DFT (r2SCAN) predicts that Sn3PO4F3 (space group P1, triclinic) (on the lattice of Ge3PO4F3) has a lowest optical phonon at the zone centre (negative if imaginary) of 58.67 cm⁻¹, a mean electronic relative permittivity of 3.583 and a long-wavelength refractive index (mean over directions) of 1.893.
hybrid DFT (HSE06) gives hexagonal molybdenum monophosphide a density of states within about 0.2 eV of the Fermi level of 0.289 states/eV per atom and a mean Fermi velocity of 7.853 10⁵ m/s.
As measured, unstrained V3Pt (Pm-3n) has a volume of 13.95 Å³/atom (diffraction). CHGNet 0.3.0 (machine-learned potential) predicts that A15 V3Pt (space group Pm-3n, cubic) (+0.8% biaxial strain in the (001) plane) has a volume of 14.1 Å³ per atom.
hybrid DFT (HSE06) gives GaAl2NP2 (space group P3m1, trigonal) (-1% biaxial strain in the (0001) plane) (remark: doubtful: the cell may not be fully relaxed) a calculated band gap of 0.81 eV.
DFT (r2SCAN) predicts that GaAl3P2As2 (space group Pmm2, orthorhombic) (at 3 GPa) has a lattice constant a of 3.897 Å, a lattice constant b of 3.898 Å, a lattice constant c of 10.99 Å, a density of 3.603 g/cm³, a mean distance to the nearest neighbour of 2.377 Å and a shortest distance from Al to its first shell of neighbours of 2.353 Å.
DFT (PBEsol) predicts that TiMo2Cr (space group P4/mmm, tetragonal) has a lowest optical phonon at the zone centre (negative if imaginary) of 151.8 cm⁻¹.
HISS+SOC predicts that Ga4PAs2Sb (space group Pmm2) has a calculated smallest direct gap of 1.329 eV.
r²SCAN+D4 gives Li2RaSiS4 (space group I-42m, tetragonal) a volume of 22.7 Å³ per atom.
PET-OMat-S+D3(BJ) (machine-learned potential) gives B2Al2PAs3 (space group Cm) an energy of formation of -0.05 eV per atom.
hybrid DFT (HSE06) gives ZnCd4S2Se3 (space group R3m, rhombohedral) a volume of 26.4 Å³ per atom.
DFT (LDA) predicts that TiMo2Al2 (space group P4/mbm, tetragonal) has an energy of formation of -0.21 eV per atom.
r²SCAN+SOC gives BeSiB (space group F-43m, cubic) an energy of formation of 0.41 eV per atom.
DFT (LDA) gives W6IrAl (space group Pm-3, cubic) a density of states within about 0.2 eV of the Fermi level of 0.844 states/eV per atom.
hybrid DFT (HSE06) predicts that Rb2Na2MgZn3As4 (space group Fmm2, orthorhombic) has a calculated band gap of 0.88 eV.
DFT (PBEsol) predicts that La3AuCu2 (space group P4/mmm, tetragonal) (on the lattice of La3AuZn2) has a Drude plasma energy (mean over directions) of 5.003 eV, a Drude plasma energy (in the basal plane) of 5.178 eV, a Drude plasma energy (along c) of 4.632 eV, a resistivity times mean free path, ρλ (mean over directions) of 10.47 10⁻¹⁶ Ω m², a resistivity times mean free path, ρλ (in the basal plane) of 10.05 10⁻¹⁶ Ω m² and a resistivity times mean free path, ρλ (along c) of 11.43 10⁻¹⁶ Ω m².
vdW-DF-C09 predicts that ZrSe2Br2 (space group C2/m, monoclinic) has a volume of 25.9 Å³ per atom.
DFT (LDA) gives L12 TaRh3 (space group Pm-3m, cubic) (-1.2% uniaxial strain along [110]) a density of states within about 0.2 eV of the Fermi level of 0.509 states/eV per atom, a mean Fermi velocity of 5.515 10⁵ m/s, an energy relative to the unstrained cell of 2.984 meV/atom and a uniaxial stress, positive in tension of -5.986 GPa.
LDA+U predicts that CdB2PbO6 (space group R-3, rhombohedral) has a mean electronic relative permittivity of 4.610, a long-wavelength refractive index (mean over directions) of 2.147 and a birefringence (extraordinary less ordinary index) of -0.269.
hybrid DFT (HSE06) gives InAl3P4 (space group I-42m) a calculated band gap of 2.38 eV.
rSCAN gives GaAl2P2Sb (space group I-4m2, tetragonal) (at 3 GPa) a volume of 22.3 Å³ per atom.
DFT (r2SCAN) predicts that PdS2F (space group C2221) (remark: without LO-TO splitting) has a top optical phonon of 604 cm⁻¹.
DFT (PBEsol) gives ScSbO4 (space group Cmmm, orthorhombic) an energy of formation of -2.39 eV per atom.
DFT (PBEsol) predicts that CaHg2Sb2 (space group P-3m1) (remark: without LO-TO splitting) has a top optical phonon of 143 cm⁻¹.
HSE03 predicts that PdGaSn (space group F-43m, cubic) has a density of states within about 0.2 eV of the Fermi level of 0.307 states/eV per atom, a mean Fermi velocity of 11.71 10⁵ m/s, a shear modulus (Hill average) of 24.02 GPa, a Young's modulus (Hill average) of 66.15 GPa, an elastic constant C11 of 116.6 GPa and an elastic constant C12 of 76.38 GPa.